Computed values

HSE06 predicts that β-W-type Nb3In (-1% equibiaxial strain in (001)) has a density of states within about 0.2 eV of the Fermi level of 0.971 states/eV per atom, an energy relative to the unstrained cell of 2.653 meV/atom and a mean in-plane stress, positive in tension of -1.610 GPa.
PBEsol gives Ba2InO4 (I4/mmm) a density of states within about 0.2 eV of the Fermi level of 1.064 states/eV per atom, a shear modulus (Hill average) of 43.64 GPa, a Young's modulus (Hill average) of 113.4 GPa, an elastic constant C11 of 158.4 GPa, an elastic constant C12 of 53.74 GPa and an elastic constant C13 of 63.57 GPa.
LAK gives ZnSbAs (P3m1) (-3% equibiaxial strain in (0001)) a density of states within about 0.2 eV of the Fermi level of 0.326 states/eV per atom and a mean Fermi velocity of 10.36 10⁵ m/s.
LDA predicts that Cr3Ir (Pm-3n) (at 10 GPa) has a density of states within about 0.2 eV of the Fermi level of 1.372 states/eV per atom.
r2SCAN predicts that YTiVIr2 (I-4m2) has a density of states within about 0.2 eV of the Fermi level of 0.717 states/eV per atom.
rVV10 gives Heusler TiCo2Al a density of states within about 0.2 eV of the Fermi level of 0.410 states/eV per atom, a mean Fermi velocity of 3.351 10⁵ m/s, a spin polarisation near the Fermi level of 90.23 %, a shear modulus (Hill average) of 98.35 GPa, a Young's modulus (Hill average) of 249.9 GPa and an elastic constant C11 of 278.0 GPa.
OFR2 gives NpP (Fm-3m) a density of states within about 0.2 eV of the Fermi level of 2.036 states/eV per atom, a mean Fermi velocity of 1.124 10⁵ m/s, a spin polarisation near the Fermi level of 83.33 % and a largest spin moment on one atom of 3.520 μB. Experimentally, it has an ordered moment of 2.2 μB (for Np).
vdW-DF3-opt1 predicts that PbZn4Te5 (R-3m) (pressure: 4 GPa) has a density of states within about 0.2 eV of the Fermi level of 0.307 states/eV per atom.
r2SCAN predicts that Pt2AlSi (P21/m) has a density of states within about 0.2 eV of the Fermi level of 0.198 states/eV per atom.
rVV10 predicts that Ta2Pt (I4/mcm) has a density of states within about 0.2 eV of the Fermi level of 0.765 states/eV per atom.
MS-B86bl gives W5V2 (I4/mmm) a density of states within about 0.2 eV of the Fermi level of 0.506 states/eV per atom.
PBEsol gives Ni4Pd3In3 (P2/m) a density of states within about 0.2 eV of the Fermi level of 0.785 states/eV per atom, a shear modulus (Hill average) of 35.18 GPa, a Young's modulus (Hill average) of 97.31 GPa, a Poisson's ratio (Hill average) of 0.383, a longitudinal speed of sound in a polycrystal of 4.401 km/s and a transverse speed of sound in a polycrystal of 1.916 km/s.
v2-sregTM gives Co3Si (P63/mmc) (uniaxial strain ε = +3% along [1-100]) a density of states within about 0.2 eV of the Fermi level of 1.002 states/eV per atom.
TM gives NbPt3 (Pm-3m) a density of states within about 0.2 eV of the Fermi level of 1.359 states/eV per atom and a mean Fermi velocity of 2.511 10⁵ m/s.
WC predicts that orthorhombic SrCuO2 (pressure: 15 GPa) has a density of states within about 0.2 eV of the Fermi level of 0.163 states/eV per atom.
SCAN predicts that TiMoS2Te2 (P3m1) (cell parameters taken from ZrMoS2Te2) has a density of states within about 0.2 eV of the Fermi level of 0.407 states/eV per atom.
PBEsol+SOC predicts that Pu2Pt2Sn (P4/mbm) has a density of states within about 0.2 eV of the Fermi level of 2.538 states/eV per atom, a largest spin moment on one atom of 4.517 μB and a largest orbital moment on one atom, in size of 2.585 μB.
r2SCAN predicts that CoNiGe2Si2 (R3m) (+1% equibiaxial strain in (0001)) has a density of states within about 0.2 eV of the Fermi level of 0.194 states/eV per atom, an energy relative to the unstrained cell of 2.296 meV/atom and a mean in-plane stress, positive in tension of 2.638 GPa.
LDA gives CuSnZn2O4 (Imm2) (pressure: 2 GPa) a density of states within about 0.2 eV of the Fermi level of 0.311 states/eV per atom.
PBEsol gives Cu3In2 (Fddd) a density of states within about 0.2 eV of the Fermi level of 0.323 states/eV per atom.
r2SCAN predicts that BaZrPd2Sb2 (P-3m1) (+1.5% biaxial strain in the (0001) plane) has a density of states within about 0.2 eV of the Fermi level of 0.465 states/eV per atom, an energy relative to the unstrained cell of 6.112 meV/atom and a mean in-plane stress, positive in tension of 2.600 GPa.
optB86b-vdW gives RhCu4Al5 (C2/m) (+4.5% equibiaxial strain in (010)) a density of states within about 0.2 eV of the Fermi level of 0.296 states/eV per atom.
PBEsol gives ZrNi2Si (P63/mmc) (remark: doubtful: the differences between the cells may be largely numerical noise or rounding) a density of states within about 0.2 eV of the Fermi level of 0.692 states/eV per atom.
GFN1-xTB (tight binding) gives anti-CdI2-type Ti2O (P-3m1) (+1% uniaxial strain along [0001]) a density of states within about 0.2 eV of the Fermi level of 2.385 states/eV per atom, a mean Fermi velocity of 0.771 10⁵ m/s, an energy relative to the unstrained cell of 1.265 meV/atom and a uniaxial stress, positive in tension of 1.932 GPa.
r2SCAN predicts that LaPd5 (F-43m) has a density of states within about 0.2 eV of the Fermi level of 0.810 states/eV per atom, a shear modulus (Hill average) of 34.59 GPa, a Young's modulus (Hill average) of 95.53 GPa, an elastic constant C11 of 172.8 GPa, an elastic constant C12 of 114.0 GPa and an elastic constant C44 of 38.55 GPa.
r2SCAN+rVV10 gives HfTiS2Se2 (P-3m1) a density of states within about 0.2 eV of the Fermi level of 0.214 states/eV per atom.
r2SCAN predicts that SnTl2GeP4 (Fmm2) has a density of states within about 0.2 eV of the Fermi level of 0.184 states/eV per atom.
optPBE-vdW predicts that Pd6In2BiSb (P-6m2) has a density of states within about 0.2 eV of the Fermi level of 0.563 states/eV per atom.
vdW-DF2 predicts that RuSb (Pnma) (+0.8% equibiaxial strain in (010)) has a density of states within about 0.2 eV of the Fermi level of 0.983 states/eV per atom, an energy relative to the unstrained cell of 0.992 meV/atom and a mean in-plane stress, positive in tension of 1.168 GPa.
MS-PBEl gives Hg2AgSb (Amm2) a density of states within about 0.2 eV of the Fermi level of 0.147 states/eV per atom.
r2SCAN gives β-brass (CuZn) a density of states within about 0.2 eV of the Fermi level of 0.235 states/eV per atom and a mean Fermi velocity of 13.45 10⁵ m/s.
rVV10 gives SnReS4 (C2/m) (at 4 GPa) a density of states within about 0.2 eV of the Fermi level of 0.613 states/eV per atom and a largest spin moment on one atom of 0.000 μB.